Simulation summary

formula & space group & system & measured & method & remark & volume [Å³ per atom] \\
\hline
CdTe & - & ε_[110] = +0.8%, uniaxial & unstrained CdTe (F-43m): volume 34.01 Å³/atom (diffraction) & DFT-LDA & - & 33.2 \\
Ba$_2$PbSiSe$_6$ & C2 & - & - & r2SCAN meta-GGA & - & 31.7 \\
HfTi$_2$O & Cmmm & - & - & DFT-LDA & - & 13.7 \\
CsK$_2$As & Fm$\bar{3}$m & - & - & SCAN & - & 34.7 \\
In$_3$GaSe$_2$S$_2$ & Cm & at p = 3 GPa & - & r2SCAN+D3(BJ) & - & 22.2 \\
Ga6N2P3As & P3m1 & +1% biaxial strain in the (0001) plane & - & HSE06 hybrid DFT & - & 17.9 \\
Ag4Sn2S2Te3Se & P1 & - & - & HISS & - & 29.2 \\
CaBiSe3 & C2/m & - & - & r2SCAN meta-GGA & - & 31.4 \\
HgGaAlS$_3$Se & P1 & (010)-plane biaxial strain: -3% & - & DFT-LDA & - & 21.5 \\
Ti$_4$NiAg & Cmmm & - & - & DFT (PBEsol) & - & 15.4 \\
ScHfIrRh & F-43m & - & - & rSCAN & - & 17.0 \\
LuSc$_5$N$_6$ & P$\bar{3}$m1 & - & - & HSE12s+SOC & - & 11.6 \\
ScZrSi$_2$P$_2$ & P4mm & - & - & DFT (PBEsol) & - & 16.7 \\
LiZnSO$_4$F & C2/c & - & - & DFT (PBEsol) & - & 11.1 \\
YSc$_3$In$_4$ & I4/mmm & - & - & HSE06 hybrid DFT & - & 23.4 \\
TiTa$_2$AlC$_2$ & P6$_3$/mmc & - & - & optPBE-vdW & - & 13.2 \\
V3Fe & Pm-3n & -0.75% biaxial strain in the (001) plane & - & AM05 & - & 11.9 \\
BaGa3Al & I4mm & - & - & r2SCAN+rVV10+SOC & - & 22.3 \\
SnSi7 & P-4m2 & -0.5% biaxial strain in the (001) plane & - & r2SCAN meta-GGA & - & 21.6 \\
GaAlAsSb & Pmm2 & - & - & r2SCAN meta-GGA & - & 25.9 \\
CuPN2 & I-42d & - & - & DFT (PBEsol) & - & 9.5 \\
InGa$_3$N$_3$As & P3m1 & - & - & PET-OMat-S (machine-learned potential) & - & 15.4 \\
Ir$_4$Pd$_2$InGa$_5$ & I4/mmm & - & - & r2SCAN meta-GGA & - & 14.6 \\
Au$_3$Ag & I4/mmm & - & - & PET-OMAD-S (machine-learned potential) & - & 16.9 \\
ordered InAs$_{0.8}$Sb$_{0.2}$ & I$\bar{4}$m2 & ε_[001] = +2.4%, uniaxial & - & r2SCAN meta-GGA & - & 30.0 \\
Zn$_2$GeSiSb$_3$As & P1 & - & - & DFT (PBEsol) & - & 26.0 \\
Pd$_3$Ga$_2$ & I4/mmm & - & - & HSE06 hybrid DFT & - & 14.6 \\
In4PAsSb2 & R3m & at 0.5 GPa & - & r2SCAN meta-GGA & - & 30.8 \\
MgHfNi$_2$ & Cmmm & - & - & r2SCAN+rVV10 & - & 15.0 \\
ordered SnS$_{0.25}$Se$_{0.75}$ & R$\bar{3}$m & - & - & HSE06 hybrid DFT & - & 26.5 \\
ordered Al$_{0.25}$Ga$_{0.75}$Y & P4/mmm & - & - & DFT (PBEsol) & - & 22.1 \\
PtSnS$_2$Te$_2$ & P3m1 & - & - & rVV10 & doubtful: it relaxed to a cell whose proportions differ from the given one's by over 8% & 25.6 \\